Task: estimate the PBE result for the (10-10) surface of SnGe [P63/mmc] (7.1 Å film).
Answer: theoretical band gap 0.0 eV

Q: What does PBEsol give for a nanosheet of ordered SnS₀.₅Se₀.₅ [Amm2, No. 38] (2-layer)?
A: The theoretical band gap is 0.7 eV.

Q: What does SCAN give for B3 magnesia?
A: The theoretical band gap is 4.3 eV.
Experimentally, MgO (rock salt, Fm-3m) has a band gap of 7.83 eV.

Q: What does PBE+D3 give for a nanosheet of tetragonal silver(I) iodide [P4/nmm, No. 129] (2-layer)?
A: The theoretical band gap is 1.7 eV.
Measurements on bulk AgI (phase not stated) find a band gap of 2.9 eV (approximate).

Task: estimate the BLYP result for the (110) surface of orthorhombic tridymite (SiO2) [C2221] (4.4 Å film).
Answer: theoretical band gap 5.6 eV
Measurements on bulk SiO2 (phase not stated) find a band gap of 9.0 eV (300 K).

Q: What does HSE06@PBE give for the (001) surface of rutile-type ZrO2 [P42/mnm] (8.1 Å film)?
A: The theoretical band gap is 5.0 eV.
Experiment gives bulk ZrO2 (phase not stated) a band gap of 5.8 eV.

Task: estimate the LDA result for the (112̄0) facet of GaInPSb [P3m1, No. 156] (4.2 Å slab).
Answer: theoretical band gap 1.6 eV

Q: What does AM05 give for the (110) facet of GaAuLi₂ [F4̄3m, No. 216] (6.5 Å slab)?
A: The theoretical band gap is 0.0 eV.

Task: estimate the PBEsol result for Hf₂CN [C2/m, No. 12].
Answer: theoretical band gap 0.0 eV

Q: What does PBE0@PBE give for paraelectric LN [R3̄c, No. 167]?
A: The theoretical band gap is 5.1 eV.
When LiNbO3 (R3c) is measured, the optical gap is 3.78 eV (single crystal, indirect, non-reduced crystal, optical absorption).

Task: estimate the PBE+D3(BJ) result for SnMgO₂I₂ [Pmm2, No. 25].
Answer: theoretical band gap 0.0 eV

Q: What does MS2 give for a (101̄0) thin film of aluminum (with a thickness of about 7 Å)?
A: The theoretical band gap is 0.0 eV.

Q: What does SCAN give for the (112̄0) facet of CuPt-ordered In₀.₅Ga₀.₅As (6.2 Å slab)?
A: The theoretical band gap is 0.5 eV.
Experiment gives In0.5Ga0.5As (alloy, F-43m) a band gap of 0.72 eV (polycrystal, 300 K, direct, n = 5e16 to 2.5e18 cm-3, photoconductivity).

Q: What does HSE06@PBE give for AlInPAs [R3m, No. 160]?
A: The theoretical band gap is 2.0 eV.

Task: estimate the rev-vdW-DF2 result for a sheet of 3R-MoSe2 [R3m] (2 layers).
Answer: theoretical band gap 1.2 eV
Experimentally, MoSe2 (R3m) has an optical gap of 1.54 eV (nanostructure, 1 layer, photoluminescence).

Q: What does PBE give for the (001) facet of B20 cobalt monogermanide (6.9 Å slab)?
A: The theoretical band gap is 0.0 eV.
As measured, bulk CoGe (P213) has a band gap of 0 eV (metallic, no gap).

Task: estimate the PBEsol result for bismuth oxyselenide [I4/mmm, No. 139].
Answer: theoretical band gap 0.4 eV

Q: What does HSE03 give for the (112̄0) facet of GeC₅ [P3m1, No. 156] (8.3 Å slab)?
A: The theoretical band gap is 1.0 eV.

Task: estimate the HSE03 result for zinc blende silver(I) chloride.
Answer: theoretical band gap 2.5 eV
When AgCl (Fm-3m) is measured, the band gap is 3.25 eV (0 K, indirect).

Q: What does HSE06@PBE give for ordered GaSe₀.₅S₀.₅ [P6₃mc, No. 186]?
A: The theoretical band gap is 2.0 eV.

Task: estimate the HSE06@PBE result for the (001) facet of B1 lead(II) telluride (16.4 Å slab).
Answer: theoretical band gap 1.2 eV
Experiment gives bulk PbTe (rock salt, Fm-3m) a band gap of 0.31 eV (300 K).

Task: estimate the HSE06@PBE result for zinc blende aluminium phosphide [F4̄3m, No. 216].
Answer: theoretical band gap 2.4 eV
In experiments on AlP (F-43m), the band gap is 2.43 eV.

Q: What does PBE+D3(BJ) give for stibnite antimony(III) sulfide [Pnma, No. 62]?
A: The theoretical band gap is 1.2 eV.
In the lab, it shows a band gap of 1.7 eV (orthorhombic, 300 K).

Task: estimate the LDA result for a (100) thin film of Fe₃Mn₂ (slab thickness ca. 10 Å, Miller indices {211} in the underlying cubic lattice, Cr substitution at the outermost Mn positions) (remark: doubtful).
Answer: theoretical band gap 0.0 eV